DFT results

Task: estimate the r²SCANh result for Ba₁₆FeGe₁₅Si₁₆ in R3.
Answer: calculated band gap 0.48 eV

Task: estimate the r²SCAN+U result for Sr₄Ca₃Co₄Sn(PO₄)₈ in P1.
Answer: maximum local magnetic moment 2.60 μB, μ_0M_s 0.00 T and energy change from FM to the most stable non-FM ordering -2 meV per magnetic atom

Q: What does r²SCAN+U give for Ba₇W₁₆SbO₄₈ in P1?
A: The cell volume per atom is 15.7 Å³ per atom.

Task: estimate the r²SCAN+rVV10 result for RbTa(PO₄)₂ in C2/m.
Answer: net magnetization 0.00 Bohr magnetons per atom

Q: What does DFT (r2SCAN) give for Pd₄AlSi in Pnma?
A: The density is 9.13 g/cc, the formation energy ΔE_cp relative to the most competing phases is 35 meV per atom, the cohesive energy of the solid is 4.83 eV per atom and the density of states at the Fermi level is 0.29 per eV per atom.

Task: estimate the DFT (r2SCAN) result for ErTiGe in P4/nmm (remark: 4f moments left out).
Answer: net magnetization 0.17 Bohr magnetons per atom
In the lab, it shows a saturation moment per atom of 2.767 μB (polycrystal, in a saturating field, 2 K, magnetisation isotherm up to 7 T).

Q: What does hybrid DFT (HSE06) give for ScMo₂O₆ in P2₁/c?
A: The net magnetization is 0.00 Bohr magnetons per atom.

Task: estimate the DFT (r2SCAN) result for Ni₆CuAl in P4/mmm.
Answer: net magnetization 0.36 Bohr magnetons per atom

Q: What does DFT (r2SCAN) give for the (111̄) Ba₈Au₅ surface in C2/m?
A: The workfunction is 2.43 eV.

Task: estimate the r²SCAN+rVV10 result for the (100) surface of NbSeOF7 in Pnma.
Answer: surface formation energy 0.13 J m⁻²

Q: What does DFT (r2SCAN) give for Hf₂Mn₃Ir in P6₃/mmc?
A: The density is 12.42 g/cc, the formation energy ΔE_cp relative to the most competing phases is 23 meV per atom, the cohesive energy of the solid is 5.39 eV per atom and the density of states at the Fermi level is 0.68 per eV per atom.

Task: estimate the DFT (r2SCAN) result for the (021) SrMg₉Al₃ surface in C2/m (remark: on the SrMg4 side of (021), next to Mg and Sr).
Answer: ΔE‡_diss from H₂(g) (r²SCAN) 0.421 eV, r²SCAN barrier height ΔE‡ for dissociating adsorbed H₂ 0.51 eV, E_TS(H₂ dissociation, r²SCAN) 0.42 eV and r2SCAN dissociative adsorption energy of H₂ (adjacent fragments) -0.88 eV

Task: estimate the hybrid DFT (HSE06) result for CaZn₄O₅ in P3m1.
Answer: calculated E_g^dir 2.03 eV

Task: estimate the hybrid DFT (HSE06) result for Zr4O5N2 in I4cm.
Answer: E_f -3.00 eV per atom

Task: estimate the r²SCAN, against HSE06's band edges result for an interstitial F atom in MgTa₂N₄ in Cmcm.
Answer: E_C − E_D 0.04 eV, defect acceptor level above the valence band edge 1.23 eV and depth of the defect's deepest level from the nearer band edge 0.44 eV

Task: estimate the DFT (r2SCAN) result for HoNi5Zn7 in Imm2 (remark: 4f moments left out).
Answer: net magnetization 0.00 Bohr magnetons per atom

Task: estimate the derived from a search for surface states (r²SCAN) result for Ca2YW2O8(AsO4) in I41/a.
Answer: semilocal E_g(surface)/E_g(bulk) 100 %

Task: estimate the RPBE result for the (001) YSc₂AsTe₃ surface in P2₁/m.
Answer: H adsorption energy (RPBE) 0.74 eV, RPBE adsorption energy of OH -0.14 eV and RPBE adsorption energy difference ΔE_H − ΔE_OH 0.88 eV

Q: What does r²SCAN+rVV10 give for the (101̄2) Mg₂ZnO₃ surface in P3̄m1 (atoms: as cut)?
A: The ionisation potential from a semi-local functional is 4.96 eV and the χ (semilocal DFT) is 1.05 eV.

Task: estimate the DFT (r2SCAN) result for an interstitial N atom in LaIrO₃ in Pnma.
Answer: single-atom nitrogen binding energy in the host -3.12 eV, effective volume of one added nitrogen atom 11.3 Å3 and Δμ_tot of the cell upon incorporation of a single N atom 1 μB

Q: What does an estimate of Ce³⁺'s light (r²SCAN+U ΔSCF and a learned potential's force constants) give for Sr₃Sc₄O₉ in R3?
A: The estimated Ce³⁺ Stokes shift is 0.79 eV and the estimated spectral width of each of the two luminescence bands of trivalent cerium at room temperature is 365 meV.

Task: estimate the DFT-LDA result for SrCa5O6 in C2/m.
Answer: net magnetization 0.00 Bohr magnetons per atom

Q: What does r²SCAN+rVV10 give for Ca2HfF8 in C2/m?
A: The density is 4.48 g/cc and the cohesive energy of the solid is 5.83 eV per atom.

Q: What does DFT (r2SCAN) give for the (01-11) surface of anti-CdI2-type Ti2O in P-3m1?
A: The r2SCAN E_ad(CO) is -3.313 eV.